HfSnO4 in Cmmm | BEEF-vdW | calculated band gap 2.20 eV
K4H2SeSI2 in Pm | DFT (r2SCAN) | volumetric mass density 2.675 g cm⁻³ | mean nearest-neighbor separation 2.450 angstrom | lattice parameter a 6.937 angstrom | length of lattice vector b 5.023 angstrom | lattice constant c 9.395 angstrom | cell angle beta (conventional cell) 97.23 °
MgCdSSe in R3m, -1.5% biaxial strain in the (0001) plane | DFT (r2SCAN) | out-of-plane strain ε⊥ for the (0001) orientation 1.230 %
MgZrRu4 in F-43m, on the lattice of MgZrFe4 | DFT (PBEsol) (remark: without LO-TO splitting) | top zone-centre optical mode 464 cm^-1
NbIrPb in F-43m | TASK | calculated direct gap Eg,dir 1.695 eV
wurtzite Si0.5Ge0.5 in P6_3mc | hybrid DFT (HSE06) | frequency of the highest optical mode at Γ in the computed cell 419.8 cm^-1
VPt3 in Pm-3m, uniaxial strain ε = -1.5% along [001] | DFT (r2SCAN) | N(E) within ~0.2 eV of EF 0.936 states/eV per atom | spin polarization P close to the Fermi level 61.62 % | maximum local spin moment 1.729 μB | E_strain 2.564 meV per atom | uniaxial stress (+ tensile, − compressive) -3.663 GPa; vs expt.: unstrained VPt3 (phase not stated): ordered moment 1 μB (for V, 1.7 K, atomically ordered)
RbNa2CuO2 in I4/mmm | WC | volume per atom 16.9 Å^3/atom
Co3Ni in Pm-3m | hybrid DFT (HSE06) (remark: without LO-TO splitting) | top zone-centre optical mode 291 cm^-1
CaYSn2 in Amm2 | DFT (PBEsol) (remark: without LO-TO splitting) | top zone-centre optical mode 198 cm^-1
BaZn2Sn3 in P6/mmm | DFT (PBEsol) | elastic stiffness coefficient c44 10.79 GPa | direction-averaged ωp 6.899 eV | free-carrier plasma energy in the ab plane 6.633 eV | c-axis Drude plasma frequency 7.401 eV | direction-averaged ρλ 11.12 10⁻¹⁶ Ω m² | ρλ figure of merit for basal-plane transport 11.81 10⁻¹⁶ Ω m²
ordered SrMgSi0.5Ge0.5 in P4mm, uniaxial strain ε = -1.5% along [110] | PET-OMAD-S (machine-learned potential) | volume per atom 25.1 Å^3/atom
CuSeO3 in P-1, P = 2 GPa | HSE03 (remark: not the ground state) | maximum local spin moment 0.749 μB; vs expt.: CuSeO3 (P21/c): ordered moment 0.73 μB (for Cu, the larger of two copper sites' moments, at 1.5 K, by neutron diffraction, on a powder and a single crystal)
CuAuSn2Sb2 in P-4m2 | AM05 | calculated band gap 0.00 eV
CuPbBi in F-43m, P = 3 GPa | CHGNet 0.3.0 (machine-learned potential) | volume per atom 24.3 Å^3/atom
Sr2PbO4-type Cd2SnO4, biaxially strained by +2.4% in the (100) plane | MACE-MPA-0 (machine-learned potential) (remark: without LO-TO splitting) | top zone-centre optical mode 570 cm^-1